{"compound": "Cd2N4WZn", "space_group": "No. 7", "system": "biaxially strained by -1.5% in the (001) plane", "method": "PBEsol", "electron effective mass [m₀]": 0.77}
{"compound": "Cl2LiNa", "space_group": "No. 123", "method": "PBE", "electron effective mass [m₀]": 0.43}
{"compound": "Mg2ZrTiO6", "space_group": "Pmm2", "method": "PW91", "electron effective mass [m₀]": 0.49}
{"compound": "NaLiClBr", "space_group": "R3m", "system": "-2.25% uniaxial strain along [0001], other dimensions held", "method": "MS2", "electron effective mass [m₀]": 0.41}
{"compound": "ZrSi5C6", "space_group": "P3m1", "method": "PBE", "electron effective mass [m₀]": 0.87}
{"compound": "ILi3S", "space_group": "No. 146", "method": "PBE", "electron effective mass [m₀]": 0.35}
{"compound": "TiSiC2", "space_group": "R3m", "method": "PBE", "remark": "doubtful", "electron effective mass [m₀]": 0.86}
{"compound": "Al7As4Sb3", "space_group": "No. 160", "system": "biaxially strained by -0.5% in the (0001) plane", "method": "optB88-vdW", "electron effective mass [m₀]": 0.09}
{"compound": "HfO8SiTi2", "space_group": "No. 47", "system": "under an applied pressure of 7.5 GPa", "method": "PBE", "electron effective mass [m₀]": 0.92}
{"compound": "AlIn2O6Y", "space_group": "No. 146", "system": "[0001] axis strained uniaxially by -0.8%", "method": "SCAN", "electron effective mass [m₀]": 0.33}
{"compound": "AlAs8Ga4In3", "space_group": "No. 160", "method": "SCAN", "electron effective mass [m₀]": 0.04}
{"compound": "AsBi3O7", "space_group": "No. 2", "system": "biaxially strained by +0.5% in the (001) plane", "method": "LDA", "electron effective mass [m₀]": 0.89}
{"compound": "In2AlGaMg2O8", "space_group": "Pm", "system": "+3% uniaxial strain along [001]", "method": "LDA", "electron effective mass [m₀]": 0.25}
{"compound": "cristobalite-type BPO4", "space_group": "I-4", "system": "+0.5% uniaxial strain along [100]", "method": "r2SCAN", "electron effective mass [m₀]": 0.56}
{"compound": "Ge2HfO8Zr", "space_group": "No. 38", "system": "at the lattice parameters of HfZrTi2O8", "method": "r2SCAN", "electron effective mass [m₀]": 0.26}
{"compound": "O7Sb2Si2", "space_group": "No. 227", "method": "r2SCAN", "electron effective mass [m₀]": 0.39}
{"compound": "Br4CuIn", "space_group": "No. 12", "system": "under an applied pressure of 2 GPa", "method": "GLLB-SC", "remark": "doubtful", "electron effective mass [m₀]": 0.71}
{"compound": "HgBe3S2Se2", "space_group": "Pmm2", "system": "+2% biaxial strain in the (010) plane", "method": "LDA", "electron effective mass [m₀]": 0.24}
{"compound": "aluminum chloride", "space_group": "No. 12", "system": "biaxially strained by -1.2% in the (001) plane", "method": "PBE+D3", "electron effective mass [m₀]": 1.21}
{"compound": "O10Sn3Ti2", "space_group": "No. 65", "system": "shear strain of +1.5% between the [001] and [010] directions", "method": "PBE", "electron effective mass [m₀]": 0.76}
{"compound": "GaGeO7ScSi", "space_group": "No. 1", "system": "biaxially strained by -2% in the (001) plane", "method": "r2SCAN", "electron effective mass [m₀]": 0.49}
{"compound": "beta-CrPO4", "space_group": "Cmcm", "system": "+1.5% biaxial strain in the (001) plane", "method": "PBEsol", "remark": "not the ground state", "electron effective mass [m₀]": 1.15}
{"compound": "lead chloride", "system": "sheet, at the lattice parameters of PbBr2", "method": "r2SCAN", "electron effective mass [m₀]": 0.47}
{"compound": "Nb2Pd3Se8", "space_group": "No. 55", "system": "biaxially strained by -1% in the (001) plane", "method": "r2SCAN", "remark": "doubtful", "electron effective mass [m₀]": 0.55}
{"compound": "LiO6RbTa2", "space_group": "No. 155", "system": "under an applied pressure of 5 GPa", "method": "PBEsol", "electron effective mass [m₀]": 0.46}
{"compound": "GeO4Ti", "space_group": "No. 31", "method": "PBE+U", "electron effective mass [m₀]": 0.50}
{"compound": "gallium oxide", "space_group": "No. 167", "system": "at the lattice parameters of Sc2O3", "experimental value": "unstrained Ga2O3 (beta, monoclinic, C2/m): electron mass = 0.28 m_e", "method": "MS2", "electron effective mass [m₀]": 0.11}
{"compound": "AlGaN2", "space_group": "No. 31", "method": "GLLB-SC", "electron effective mass [m₀]": 0.27}
{"compound": "GaAlSb2", "space_group": "P3m1", "system": "+0.75% uniaxial strain along [11-20]", "method": "PBE+D3", "electron effective mass [m₀]": 0.04}
{"compound": "niobium pentoxide", "space_group": "No. 10", "system": "[010] axis strained uniaxially by -1%", "experimental value": "unstrained Nb2O5 (phase not stated): electron mass = 3 m_e (density-of-states)", "method": "PBEsol", "remark": "doubtful", "electron effective mass [m₀]": 0.75}
{"compound": "La5YO9", "space_group": "R3", "method": "r2SCAN", "electron effective mass [m₀]": 1.23}
{"compound": "AlBN2", "space_group": "No. 115", "method": "PBEsol+D3", "electron effective mass [m₀]": 0.42}